Computed values

orthorhombic TaSbO4 (110) surface (Pbcn, no. 60) by r2SCAN+rVV10 (remark: the crystal distorts in a learned potential) -> semilocal electron affinity 3.47 eV, semilocal ionisation energy 6.01 eV
orthorhombic La2Al4O9 (201) surface (Pbam, no. 55) by r2SCAN (remark: the crystal distorts in a learned potential) -> semilocal electron affinity 1.92 eV, semilocal ionisation energy 6.28 eV
Na2CdF4 (Pbam), (010) surface by r2SCAN+rVV10 (remark: about 0.8 eV more on a face of like energy) -> semilocal electron affinity 2.71 eV, semilocal ionisation energy 7.37 eV
orthorhombic CaSnO3 (010) surface by r2SCAN+rVV10 (remark: from the mean of two faces 1.5 eV apart; about 1.4 eV more on a face of like energy) -> semilocal electron affinity 2.69 eV, semilocal ionisation energy 6.00 eV [experiment: CaSnO3 (Pnma): ionisation energy = 8.305 eV (film, 12 nm, in situ UPS)]
monoclinic Zn2GeSiN4 (001) surface (P2_1, no. 4) by r2SCAN -> semilocal electron affinity 3.33 eV, semilocal ionisation energy 6.48 eV
monoclinic LiDyW2O8 (100) surface (P2/c, no. 13) by r2SCAN+rVV10 (remark: 4f levels left out) -> semilocal electron affinity 3.61 eV, semilocal ionisation energy 7.61 eV
rhombohedral Ge3As2Se6 (0001) surface (R-3m, no. 166) by r2SCAN+rVV10 (remark: the crystal distorts in a learned potential) -> semilocal electron affinity 4.44 eV, semilocal ionisation energy 4.84 eV
Rb2HgCl2F2 (I4/mmm), (001) surface by r2SCAN+rVV10 -> semilocal electron affinity 3.77 eV, semilocal ionisation energy 6.40 eV
triclinic ordered In0.5Ga1.5O3 (010) surface (P-1, no. 2) by r2SCAN+rVV10 -> semilocal electron affinity 4.31 eV, semilocal ionisation energy 6.97 eV
zinc-blende Ge0.5Si0.5 (210) surface (F-43m, no. 216) by r2SCAN+rVV10 -> semilocal electron affinity 4.02 eV, semilocal ionisation energy 4.72 eV
rhombohedral Bi6MoO12 (11-20) surface (R-3, no. 148) by r2SCAN+rVV10 -> semilocal electron affinity 2.69 eV, semilocal ionisation energy 4.63 eV
hexagonal Li2Co3NbO8 (10-10) surface (P6_3mc, no. 186) by r2SCAN+rVV10 -> semilocal electron affinity 3.55 eV, semilocal ionisation energy 4.96 eV
tetragonal GdVO4 (001) surface (I4_1/a, no. 88) by r2SCAN -> semilocal electron affinity 4.24 eV, semilocal ionisation energy 7.50 eV
orthorhombic Ba(BF4)F (010) surface (Pmn2_1, no. 31) by r2SCAN+rVV10 -> semilocal electron affinity 1.87 eV, semilocal ionisation energy 10.63 eV
tetragonal Sr3Ga2O6 (001) surface (I4/mmm, no. 139) by r2SCAN+rVV10 -> semilocal electron affinity 2.52 eV, semilocal ionisation energy 4.31 eV
triclinic Mg4TiN4 (10-1) surface (P-1, no. 2) by r2SCAN -> semilocal electron affinity 2.11 eV, semilocal ionisation energy 4.33 eV
monoclinic Sr3WO6 (001) surface (P2_1/c, no. 14) by r2SCAN (remark: from the mean of two faces 0.9 eV apart; about 1.1 eV more on a face of like energy) -> semilocal electron affinity 1.66 eV, semilocal ionisation energy 5.17 eV
orthorhombic LiSi2N3 (110) surface (Cmc2_1, no. 36) by r2SCAN+rVV10 -> semilocal electron affinity 0.05 eV, semilocal ionisation energy 5.76 eV
tetragonal Ag2CdSiTe4 (001) surface (I-42m, no. 121) by r2SCAN+rVV10 -> semilocal electron affinity 4.15 eV, semilocal ionisation energy 4.81 eV
T2-MgAl2C2 (0001) surface by r2SCAN+rVV10 -> semilocal electron affinity 1.77 eV, semilocal ionisation energy 3.87 eV
hexagonal Ba3SbBO3 (10-12) surface (P6_3/mmc, no. 194) by r2SCAN+rVV10 (remark: about 0.8 eV more on a face of like energy) -> semilocal electron affinity 0.61 eV, semilocal ionisation energy 2.50 eV
monoclinic Cs2W(O2)4 (010) surface (P2_1/c, no. 14) by r2SCAN+rVV10 (remark: about 0.6 eV less on a face of like energy) -> semilocal electron affinity 2.54 eV, semilocal ionisation energy 5.42 eV
SnIrSe (P21/c), (001) surface by r2SCAN+rVV10 (remark: about 0.5 eV more on a face of like energy) -> semilocal electron affinity 4.28 eV, semilocal ionisation energy 4.85 eV
monoclinic GaAl2P3 (010) surface (Cc, no. 9) by r2SCAN+rVV10 -> semilocal electron affinity 3.95 eV, semilocal ionisation energy 5.80 eV
monoclinic Ba2GeSi3O10 (001) surface (P2_1, no. 4) by r2SCAN+rVV10 (remark: from the mean of two faces 1.9 eV apart; a learned potential puts a cut that couldn't be used 0.61 J/m² lower) -> semilocal electron affinity 1.83 eV, semilocal ionisation energy 6.75 eV
trigonal InGeTe3 (0001) surface (P-31m, no. 162) by r2SCAN+rVV10 -> semilocal electron affinity 4.88 eV, semilocal ionisation energy 5.37 eV
orthorhombic Mg2ZnSeS2 (110) surface (Cmc2_1, no. 36) by r2SCAN+rVV10 -> semilocal electron affinity 3.26 eV, semilocal ionisation energy 6.64 eV
2H-AgCoO2 (10-10) surface (P6_3/mmc, no. 194) by r2SCAN+rVV10 -> semilocal electron affinity 4.33 eV, semilocal ionisation energy 5.42 eV
chalcopyrite CaGeN2 (110) surface by r2SCAN -> semilocal electron affinity 1.20 eV, semilocal ionisation energy 4.52 eV
Sr2YSbO6 (P21/c), (001) surface by r2SCAN+rVV10 (remark: from the mean of two faces 1.2 eV apart; about 1.5 eV more on a face of like energy) -> semilocal electron affinity 0.46 eV, semilocal ionisation energy 5.29 eV
tetragonal AgIn3P2Te2 (001) surface (P-4m2, no. 115) by r2SCAN+rVV10 -> semilocal electron affinity 4.45 eV, semilocal ionisation energy 4.78 eV
monoclinic Ca2Ge3O8 (31-1) surface (C2/m, no. 12) by r2SCAN+rVV10 -> semilocal electron affinity 3.25 eV, semilocal ionisation energy 7.14 eV